compound, symmetry, case, observed, method, remark, result
wurtzite ZnO, P63mc, "+2% uniaxial strain along [11-20], other dimensions held", "unstrained ZnO (P63mc): highest zone-centre phonon = 551.7 cm⁻¹ (single crystal, 10 K, inelastic neutron scattering)", PET-MAD-S 1.6 (machine-learned potential), without LO-TO splitting, highest zone-center phonon frequency 529 cm⁻¹
In4GaAl3N8, Cm, -, -, DFT (PBE), -, hole mass (harmonic mean over directions) 0.388 m_e
SrGa2P2, P63/mmc, -, -, PET-OMAD-S (machine-learned potential), -, elastic constant C44 44.78 GPa; Poisson's ratio (Hill average) 0.197; longitudinal speed of sound in a polycrystal 5.215 km/s; transverse speed of sound in a polycrystal 3.204 km/s; elastic Debye temperature 376.6 K
CoNiSi4, C2/m, +2.25% shear strain between [010] and [001], -, PET-MAD-S 1.6 (machine-learned potential), -, energy relative to the unstrained cell 1.738 meV/atom; shear stress 1.956 GPa
cubic SrHfO3, Pm-3m, -, "a = 4.08 Å (E2_1 (perovskite type)); SrHfO3 (orthorhombic perovskite, Pnma): density = 7.6 g/cm³", DFT (PBEsol), -, lattice constant a 4.106 Å; density 7.536 g/cm³; mean distance to the nearest neighbour 2.223 Å; shortest distance from Hf to another atom 2.053 Å
In2NBr, R3m, at 2 GPa, -, GLLB-SC, -, theoretical band gap 1.34 eV
arsenopyrite-type RuSbS, -, -, -, DFT (PBE), doubtful, mean electron effective mass 0.63 electron masses
CoNiSn2, Pmm2, +2.4% uniaxial strain along [100], -, DFT (r2SCAN), -, net magnetic moment 0.27 μB per atom
zinc blende indium monophosphide, F-43m, -, "a = 5.869 Å (cubic), density = 4810 kg/m³ (zincblende, 298 K)", DFT (PBE), -, lattice constant a 5.947 Å; density 4.605 g/cm³; mean distance to the nearest neighbour 2.575 Å
Al2PAs, R3m, -, -, DFT (PBE), -, hole mass (harmonic mean over directions) 0.310 m_e
Al2ScInN4, P2/m, +2.4% uniaxial strain along [001], -, SevenNet-l3i5+D3(BJ) (machine-learned potential), -, volume 10.2 Å³ per atom
HfSn3O8, P-42m, at 6 GPa, -, DFT (LDA), -, theoretical smallest direct gap 1.978 eV
GaSi2VO8, I-4m2, -, -, RPBE, -, hole mass (harmonic mean over directions) 1.881 m_e
YSc2GaN4, P2/m, -, -, DFT (PBEsol), -, mean electron effective mass 0.21 electron masses
Bi2RuTiO6, R-3, -, -, DFT (PBEsol), doubtful: the gap is so narrow that the bands may be inverted, hole mass (harmonic mean over directions) 1.560 m_e
TiMoN2, Pmm2, +1% biaxial strain in the (100) plane, -, PET-OMat-S (machine-learned potential), -, volume 10.0 Å³ per atom